hcp Na; r2SCAN; mean atomic volume 37.8 Å³/atom [observed: volume = 37.81 Å³/atom (5 K, diffraction)]